Computed values

Formula, Space group, Case, Functional, Remark, Result, experiment
gallium aluminum phosphide (GaAlP2), No. 115, -0.8% equibiaxial strain in (100), PET-OMat-S (machine-learned potential), -, elastic strain energy 1.429 meV atom⁻¹; mean in-plane stress (negative in compression) -1.381 GPa, -
CsBrF, No. 139, -, SevenNet-l3i5 (machine-learned potential), -, formation enthalpy -1.90 eV per atom, -
hafnium telluride (HfTe), No. 187, -, PBEsol, -, cell volume per atom 22.6 Å^3/atom, -
Mo2PS2, R-3m, -, vdW-DF-cx, -, theoretical energy band gap 0.00 eV, -
MoVS3Se, P3m1, -3.6% biaxial strain in the (0001) plane, PBE+D3(BJ), -, unit-cell parameter a 3.065 Å; lattice constant c 12.12 Å; density 5.425 g/cc; mean nearest-neighbour (NN) spacing 2.368 Å; shortest Mo–X distance (X in the first shell) 2.371 Å; largest Mo–ligand distance in the first coordination shell 2.505 Å, -
indium gallium aluminum arsenide (InGaAlAs3), No. 156, -, GFN1-xTB (tight binding), -, bulk modulus K 60 GPa, -
cubic perovskite barium zirconate, -, constrained to the SrZrO3 lattice, PBEsol, doubtful, harmonic average of the effective mass of holes over crystal directions 1.171 m_e, -
CuPt-ordered InGaP2, No. 160, -, HSE06@PBE, -, theoretical energy band gap 1.45 eV, "band gap = 1.8 eV (CuPt-ordered, 298 K, approximate, spontaneously ordered sample)"
hexagonal GST-147, No. 164, -, PET-OMAD-S (machine-learned potential), doubtful: it includes the strain energy of another functional's geometry, formation enthalpy -0.12 eV per atom, "formation enthalpy = -135.32 kJ/mol (layered tetradymite-like, 298 K, silver-saturated, extrapolated from 455-505 K, EMF of galvanic cells)"
SiO2, P6222, -, PBEsol, -, formation enthalpy -2.88 eV per atom, "SiO2 (alpha quartz, P3121): formation enthalpy = -910.7 kJ/mol (single crystal, 298.15 K)"
monoclinic HfO2, P21/c, -, MACE-MPA-0 (machine-learned potential), -, bulk modulus K 206 GPa, bulk modulus = 195 GPa (X-ray diffraction under pressure)
Ti2PbCN2, P3m1, -, PBEsol, -, formation enthalpy -0.61 eV per atom, -
Y3Si6N11, P4bm, -1.5% biaxial strain in the (001) plane, MACE-MPA-0+D3(BJ) (machine-learned potential), -, elastic strain energy 6.195 meV atom⁻¹; mean in-plane stress (negative in compression) -5.750 GPa, -
WVGeSi3, No. 8, -, PET-MAD-S 1.6 (machine-learned potential), -, formation enthalpy -0.24 eV per atom, -
TiNbCN, No. 160, -, PW91, -, D(E) averaged from about 0.2 eV below to about 0.2 eV above EF 0.354 states/eV per atom; ⟨vF⟩ 6.066 10⁵ m/s, -
Y2SiGeO7, No. 8, -, PBEsol, -, effective mass of electrons 0.47 m_e, -
zirconium tantalum aluminum carbide (ZrTaAlC), No. 186, -, PBEsol, doubtful: it includes the strain energy of another functional's geometry, relative energy vs. P-3m1 ordering -40.32 meV atom⁻¹, -
Ru2PtNi, P2/m, at 3 GPa, PBE, -, D(E) averaged from about 0.2 eV below to about 0.2 eV above EF 1.525 states/eV per atom; ⟨vF⟩ 3.041 10⁵ m/s, -
chalcopyrite copper indium diselenide, -, +2% equibiaxial strain in (001), PBEsol, -, cell volume per atom 24.4 Å^3/atom, unstrained CuInSe2 (I-42d): volume = 24.26 Å³/atom (diffraction)
intermetallic CuPt, No. 187, constrained to the NiPt lattice, LDA, doubtful, D(E) averaged from about 0.2 eV below to about 0.2 eV above EF 0.415 states/eV per atom, -
4H-zinc sulfide, -, +2.4% equibiaxial strain in (0001), PBE, -, (0001) out-of-plane strain -1.373 %, -
Mg2SiO4, Fd-3m, +1% uniaxial strain along [001], PBEsol, -, "elastic strain energy 0.713 meV atom⁻¹; uniaxial stress (+ tensile, − compressive) 2.630 GPa", -
intermetallic Co12ZnAl3, No. 123, -, PET-OMat-S (machine-learned potential), -, minimum optical phonon frequency ω_min at the Γ point (imaginary modes negative) 73.01 1/cm, -
BiSb2Se3, No. 156, -, PW91, doubtful: so small a gap may close between the k-points, theoretical energy band gap 0.04 eV, -